Simulation summary

Within DFT (PBEsol), HfPdP (P-62m, No. 189) (in the unit cell of HfPdAs) is found to have a D(E) averaged from about 0.2 eV below to about 0.2 eV above EF of 0.559 states/eV per atom.

Within DFT-LDA, ε-titanium monoxide is found to have a D(E) averaged from about 0.2 eV below to about 0.2 eV above EF of 0.154 states/eV per atom.

Experimentally, Mn3Si (Fm-3m) has an ordered moment of 0.19 μB (single crystal, for Mn, single-crystal neutron diffraction). Within r2SCAN meta-GGA, Mn3Si (trimanganese silicide) (P63/mmc, No. 194) (parallel spin configuration) is found to have a D(E) averaged from about 0.2 eV below to about 0.2 eV above EF of 0.423 states/eV per atom, a spin polarisation near the Fermi level of -2.76 % and a largest local spin magnetic moment μ_spin of 3.220 μB.

ZrTiSe3Te (Cm, No. 8) (under 4.5 GPa pressure) was studied in rev-vdW-DF2, where its D(E) averaged from about 0.2 eV below to about 0.2 eV above EF equals 0.284 states/eV per atom.

Within HSE06 hybrid DFT, ZrTe (zirconium monotelluride) (P-6m2, No. 187) (ε_[11-20] = -1.2%, uniaxial) is found to have a D(E) averaged from about 0.2 eV below to about 0.2 eV above EF of 0.094 states/eV per atom.

MoWPt4 (C2/m) was studied in r2SCAN meta-GGA, where its D(E) averaged from about 0.2 eV below to about 0.2 eV above EF equals 0.545 states/eV per atom.

MnAu2Ag6 (P-1, No. 2) (ε_[100] = +2%, uniaxial) was studied in vdW-DF-cx, where its D(E) averaged from about 0.2 eV below to about 0.2 eV above EF equals 0.348 states/eV per atom, its spin polarisation near the Fermi level equals -20.97 % and its largest local spin magnetic moment μ_spin equals 3.951 μB.

NbCu7 (Fm-3m, No. 225) (+1.6% biaxial strain parallel to (001)) was studied in r2SCAN meta-GGA (remark: doubtful), where its D(E) averaged from about 0.2 eV below to about 0.2 eV above EF equals 0.448 states/eV per atom and its largest local spin magnetic moment μ_spin equals 1.053 μB.